Simulation summary

- ScGeNbO6 (P42nm): r2SCAN meta-GGA formation enthalpy -2.78 eV per atom
- L12 Pt3Ti, (211) surface plane: r2SCAN meta-GGA electron work function 4.89 eV; vs observed: Pt3Ti (Pm-3m): work function = 5.02 eV (single crystal, (111) face, ultraviolet photoelectron spectroscopy)
- Cu9O48Ta16 (#69): r2SCAN meta-GGA average volume per atom 11.7 Å³/atom
- PbTa4O11 (R32): r2SCANh computed smallest direct band-gap energy Eg,dir 4.49 eV, computed Eg^SOC 4.37 eV, mass per unit volume 8.90 g/cm3, decomposition energy (negative if stable) -9 meV per atom; vs observed: PbTa4O11 (R3): band gap = 3.8 eV (powder)